First-principles data

compound  space group  system  theory  remark  result  expt.
rhombohedral Mg₃HgZnTe₅  R3m  -  vdW-DF-C09  -  orientationally averaged effective hole mass (harmonic average) 0.240 m₀  -
orthorhombic Fe₄PtPdNi₂  Cmmm  -  DFT (PBEsol)  -  theoretical energy gap 0.0 eV  -
hexagonal MnPd₃  P6₃/mmc  -  vdW-DF2  -  total magnetic moment per atom 1.2 μB per atom  -
trigonal H₂Ca₂O₃  P-3m1  -  RPA@r2SCAN  doubtful: it includes the strain energy of another functional's geometry  formation energy per atom -2.3 eV/atom  -
triclinic C₂₄H₁₂Cl₆  P-1  -  rVV10  -  volume 13 A^3/atom  -
rhombohedral BiVO₃  R3c  constrained to the BiNiO₃ lattice  vdW-DF-C09  -  DOS near E_F (about ±0.2 eV) 0.603 states/eV per atom; spin polarisation near the Fermi level 98.01 %; maximum spin magnetic moment on a single atom 1.724 μ_B  -
trigonal IrCu₃Al₆  P3m1  -  vdW-DF-C09  doubtful: it includes the strain energy of another functional's geometry  formation energy per atom -0.4 eV/atom  -
RuBi2AlO6  R-3  -  DFT (PBEsol)  -  polycrystalline longitudinal elastic wave velocity v_l 5.073 km/s; transverse wave speed c_T in a polycrystalline solid 2.526 km/s; Θ_D (elastic) 374.0 K  -
monoclinic AsSb₅  Cm  (001) plane strained biaxially by -1.6%  MS-B86bl  -  DOS near E_F (about ±0.2 eV) 0.110 states/eV per atom  -
ZrP2O6H2  P-3m1  -1.6% biaxial strain in the (0001) plane  HSE06+D3  -  theoretical energy gap 6.4 eV  -
Ta4TiVFe2  P4/mmm  -  MACE-MPA-0 (machine-learned potential)  -  C44 71.42 GPa; Poisson's ratio (Hill) 0.353; polycrystalline longitudinal elastic wave velocity v_l 4.963 km/s; transverse wave speed c_T in a polycrystalline solid 2.363 km/s; Θ_D (elastic) 316.8 K  -
trigonal CdZnO₂  P3m1  -  SevenNet-0 (machine-learned potential)  -  volume 15 A^3/atom  -
triclinic YTiAu₆  P1  P1 ordered phase, 67% dissimilar pairs  DFT (PBEsol)  -  volume 18 A^3/atom  -
trigonal FeCo₂Pd  P3m1  -  PET-OMat-S (machine-learned potential)  -  volume 12 A^3/atom  -
RbFeF6  R-3m  spins 120° spiral  DFT (PBEsol)  -  avg. NN distance r_NN 1.911 Å  -
body-centered cubic Ag₃PO₄  -  -  hybrid DFT (HSE06)  -  volume 14 A^3/atom  volume 13.68 Å³/atom (diffraction)
triclinic C₁₂H₂₄N₂S₂  P-1  -  GW (G0W0 from r2SCAN)  -  theoretical energy gap 4.6 eV  -
Ni3In4Sn  P4mm  +2.25% uniaxial strain along [110], other dimensions held  SevenNet-0 (machine-learned potential)  -  strain energy per atom 2.670 meV atom⁻¹; applied uniaxial stress (σ > 0 for tension) 1.942 GPa  -
orthorhombic Pt₂CuZn  Pmmm  -  PET-OMAD-S (machine-learned potential)  -  bulk modulus K 195 GPa  -
hexagonal Ba₂SrBr₆  P-62m  -  DFT (PBEsol)  -  static dielectric constant 11  -
CrNi2S4  P-1  -  hybrid DFT (HSE06)  not the ground state  total magnetic moment per atom 0.2 μB per atom  -
monoclinic AgAuS₂  C2/m  -  r2SCAN+D3(BJ)  -  DOS near E_F (about ±0.2 eV) 0.095 states/eV per atom  -
Cd3Be2Se5  Imm2  -  DFT (PBEsol)  -  orientationally averaged effective hole mass (harmonic average) 0.628 m₀; VRH shear modulus G 23.80 GPa; E_VRH 62.77 GPa; Poisson's ratio (Hill) 0.319; polycrystalline longitudinal elastic wave velocity v_l 4.066 km/s  -
cubic V₇AlN₂  Fm-3m  -  DFT (PBEsol)  -  polycrystalline longitudinal elastic wave velocity v_l 7.795 km/s; transverse wave speed c_T in a polycrystalline solid 3.901 km/s; Θ_D (elastic) 572.3 K  -